First-principles data

Q: What does PBE give for rhombohedral Ga2PAs (R3m) (R3m order with 25% unlike pairs)?
A: The calculated band gap is 0.70 eV.
In experiments on GaP0.5As0.5 (alloy, F-43m), the band gap is 2.05 eV.

Q: What does PBEsol give for tetragonal HfGeTiSiO8 (I-4m2)?
A: The lattice parameter along the a axis is 6.489 angstrom, the unit cell dimension c is 6.172 angstrom, the ρ is 5.815 g cm⁻³, the average nearest-neighbor distance is 1.775 angstrom, the minimum first-shell coordination distance d_min of Ti is 1.785 angstrom and the largest Ti–ligand distance in the first coordination shell is 1.785 angstrom.

Q: What does PET-OMat-S (machine-learned potential) give for monoclinic Ti2TaNb3N6 (Cm) (+1.2% biaxial strain in the (100) plane)?
A: The atomic volume is 10.8 Å³/atom.

Task: estimate the PBEsol result for cubic Li3BaGaTe4 (P-43m) (remark: doubtful).
Answer: hole effective mass (harmonic mean over directions) 0.904 m₀

Task: estimate the GLLB-SC result for ScNaF4 (R-3m) (+0.8% uniaxial strain along [0001]) (remark: doubtful).
Answer: hole effective mass (harmonic mean over directions) 2.916 m₀

Q: What does GLLB-SC give for orthorhombic GeSi3O8 (Cmmm) (+3% biaxial strain in the (001) plane)?
A: The hole effective mass (harmonic mean over directions) is 1.778 m₀.

Task: estimate the PBE result for CuPt-ordered GaAlAs2.
Answer: atomic volume 23.7 Å³/atom

Task: estimate the PET-OMat-S (machine-learned potential) result for Te-I.
Answer: G_VRH 11.56 GPa, aggregate Young's modulus Y (VRH) 29.94 GPa, C11 32.33 GPa, C12 15.32 GPa, C13 20.59 GPa and C33 49.28 GPa
In experiments on it, the shear modulus is 16.7 GPa (polycrystal, 298 K), the Young's modulus is 41.3 GPa, the C11 is 33 GPa, the C12 is 9 GPa (single crystal, 293 K, ultrasonic), the C13 is 24.9 GPa (trigonal, single crystal, constant electric field) and the C33 is 70.8 GPa (trigonal, single crystal, 298 K).

Q: What does Tersoff (force field) give for orthorhombic Ge3Si5 (Pmm2) (+3% biaxial strain in the (001) plane, other dimensions held)?
A: The wavenumber of the lowest-lying optical phonon at the Brillouin zone centre (negative if imaginary) is 115.7 1/cm.

Task: estimate the PBEsol result for BaYMn2O5 (P4/mmm) (remark: not the ground state).
Answer: formation energy per atom -2.50 eV/atom

Q: What does r2SCAN give for rhombohedral TiTaNb2Co8 (R3m)?
A: The atomic volume is 12.2 Å³/atom.

Task: estimate the PBEsol result for spinel CdAl2S4 (Fd-3m).
Answer: ρ 3.631 g cm⁻³, average nearest-neighbor distance 2.433 angstrom, lattice parameter along the a axis 10.25 angstrom and avg. NN distance at the Cd site (4 neighbors) 2.472 angstrom
Measurements on it find a density of 3.65 g/cm³ (spinel, high-pressure phase, made at 4.5 GPa and 400 C, X-ray density) and a = 10.24 Å (spinel, metastable high-pressure phase).